{"compound": "Cr3Si-type HgZr3", "method": "PBEsol", "energy of formation [eV per atom]": -0.27}
{"compound": "SnSi2Se6", "space_group": "C2", "method": "PBE", "energy of formation [eV per atom]": -0.30}
{"compound": "NbWS3Se", "space_group": "P3m1", "method": "PBE+D3(BJ)", "lattice constant a [Å]": 3.257, "lattice constant c [Å]": 12.11, "density [g/cm³]": 6.744, "mean distance to the nearest neighbour [Å]": 2.456, "shortest distance from S to its first shell of neighbours [Å]": 2.417, "longest distance from S to its first shell of neighbours [Å]": 2.457}
{"compound": "CoAgSi2", "space_group": "Pmn21", "method": "PBE", "density of states within about 0.2 eV of the Fermi level [states/eV per atom]": 0.402}
{"compound": "Mg4GeSiO8", "space_group": "F-43m", "system": "on the lattice of Mg4SnSiO8", "method": "PBEsol", "lowest optical phonon at the zone centre (negative if imaginary) [cm⁻¹]": 175.1}
{"compound": "CeRu2Si2", "space_group": "I4/mmm", "system": "-1% biaxial strain in the (100) plane", "method": "PBEsol", "volume [Å³ per atom]": 16.4, "experiment": "unstrained CeRu2Si2 (I4/mmm): volume = 17.15 Å³/atom (diffraction)"}
{"compound": "CaFe2LaO6", "space_group": "Fm-3m, no. 225", "method": "MACE-MPA-0 (machine-learned potential)", "longitudinal speed of sound in a polycrystal [km/s]": 7.075, "transverse speed of sound in a polycrystal [km/s]": 3.926, "elastic Debye temperature [K]": 570.9}
{"compound": "CHfSiTi", "space_group": "R3m, no. 160", "system": "+3% equibiaxial strain in (0001)", "method": "r2SCAN", "strain normal to the (0001) plane [%]": -2.785}
{"compound": "AlIn3P2Sb2", "space_group": "Amm2, no. 38", "method": "PBEsol", "volume [Å³ per atom]": 28.8}
{"compound": "AuBr4Li3", "space_group": "I4/mmm, no. 139", "method": "PET-MAD-S 1.6 (machine-learned potential)", "bulk modulus [GPa]": 33}
{"compound": "Sn3Se4S2", "system": "sheet", "method": "PBEsol", "ionization potential [eV]": 6.19}
{"compound": "B2Mn", "space_group": "P6/mmm, no. 191", "system": "-1.2% equibiaxial strain in (11-20)", "method": "PBE", "remark": "not the ground state", "lattice constant a [Å]": 2.961, "lattice constant c [Å]": 2.897, "density [g/cm³]": 5.728, "mean distance to the nearest neighbour [Å]": 1.884, "shortest distance from Mn to its first shell of neighbours [Å]": 2.232, "longest distance from Mn to its first shell of neighbours [Å]": 2.254, "experiment": "unstrained B2Mn (AlB2 type, P6/mmm): a = 3.007, c = 3.037 Å; unstrained B2Mn (P6/mmm): density = 5.3 g/cm³"}